DFT results

| formula | space group | method | volume [Å³/atom] | experimental value |
|---|---|---|---|---|
| As₂Co₂Rb | I4/mmm | r²SCAN | 20 | - |
| half-Heusler NiSnTi | F4̄3m | HSE | 17 | volume = 17.47 Å³/atom (diffraction) |
| Pd₃PtZn₄ | I4/mmm | r²SCAN | 14 | - |
| AgAlP₂S₆ | P3̄1c | HSE06+D3 | 20 | - |